{"compound": "Si5Ge3", "space_group": "No. 215", "method": "r²SCAN", "remark": "without LO-TO splitting", "maximum zone-center phonon frequency (no LO-TO splitting) [1/cm]": 474}
{"compound": "LN-type zinc metatitanate", "method": "GGA-PBEsol", "remark": "without LO-TO splitting", "maximum zone-center phonon frequency (no LO-TO splitting) [1/cm]": 765}
{"compound": "BST50 (BaSrTi2O6)", "space_group": "No. 8", "system": "+2% biaxial (001) strain at constant perpendicular cell length", "method": "GGA-PBEsol", "remark": "without LO-TO splitting", "maximum zone-center phonon frequency (no LO-TO splitting) [1/cm]": 694}
{"compound": "Cd2SbTaAs4", "space_group": "No. 25", "method": "GGA-PBEsol", "remark": "without LO-TO splitting", "maximum zone-center phonon frequency (no LO-TO splitting) [1/cm]": 270}
{"compound": "BaHfZn2", "space_group": "No. 123", "system": "+2% [110] uniaxial strain", "method": "GGA-PBEsol", "remark": "without LO-TO splitting", "maximum zone-center phonon frequency (no LO-TO splitting) [1/cm]": 155}
{"compound": "WMo2", "space_group": "No. 164", "system": "+1.5% [0001] uniaxial strain", "method": "EAM (force field)", "remark": "without LO-TO splitting", "maximum zone-center phonon frequency (no LO-TO splitting) [1/cm]": 255}
{"compound": "NbInS2", "space_group": "P-6m2", "method": "GGA-PBE", "remark": "without LO-TO splitting", "maximum zone-center phonon frequency (no LO-TO splitting) [1/cm]": 419}
{"compound": "ferroelectric LiNbO3", "space_group": "R3c", "system": "at 3 GPa", "method": "GGA-PBEsol", "remark": "without LO-TO splitting", "maximum zone-center phonon frequency (no LO-TO splitting) [1/cm]": 886, "measured": "LiNbO3 (R-3) at ambient pressure: highest zone-centre phonon 738 cm⁻¹ (powder, Raman scattering)"}
{"compound": "Sc3AlSi", "space_group": "No. 221", "method": "PET-OMat-S (machine-learned potential)", "remark": "without LO-TO splitting", "maximum zone-center phonon frequency (no LO-TO splitting) [1/cm]": 462}
{"compound": "indium(III) sulfide (In2S3)", "space_group": "No. 166", "method": "PBE+D3(BJ)", "remark": "without LO-TO splitting", "maximum zone-center phonon frequency (no LO-TO splitting) [1/cm]": 288, "measured": "In2S3 (tetragonal defect spinel, I41/amd): highest zone-centre phonon 367 cm⁻¹ (Raman scattering)"}
{"compound": "Ga2PAs", "space_group": "No. 115", "system": "+0.75% shear deformation between [110] and [001]", "method": "GGA-PBE", "remark": "without LO-TO splitting", "maximum zone-center phonon frequency (no LO-TO splitting) [1/cm]": 347}
{"compound": "NaSbF6", "space_group": "Fm-3m", "method": "GGA-PBEsol", "remark": "doubtful; without LO-TO splitting", "maximum zone-center phonon frequency (no LO-TO splitting) [1/cm]": 628}
{"compound": "Al4P2AsSb", "space_group": "No. 25", "system": "-2% isotropic strain within the (010) plane", "method": "r²SCAN", "remark": "without LO-TO splitting", "maximum zone-center phonon frequency (no LO-TO splitting) [1/cm]": 425}
{"compound": "lead selenide (PbSe)", "system": "ultrathin sheet", "method": "PET-OMAD-S (machine-learned potential)", "remark": "without LO-TO splitting", "maximum zone-center phonon frequency (no LO-TO splitting) [1/cm]": 163}
{"compound": "GdHgPb", "space_group": "No. 194", "method": "PET-OMat-S (machine-learned potential)", "remark": "without LO-TO splitting", "maximum zone-center phonon frequency (no LO-TO splitting) [1/cm]": 112}
{"compound": "Sn2GeSi5", "space_group": "No. 8", "method": "GGA-PBEsol", "remark": "without LO-TO splitting", "maximum zone-center phonon frequency (no LO-TO splitting) [1/cm]": 438}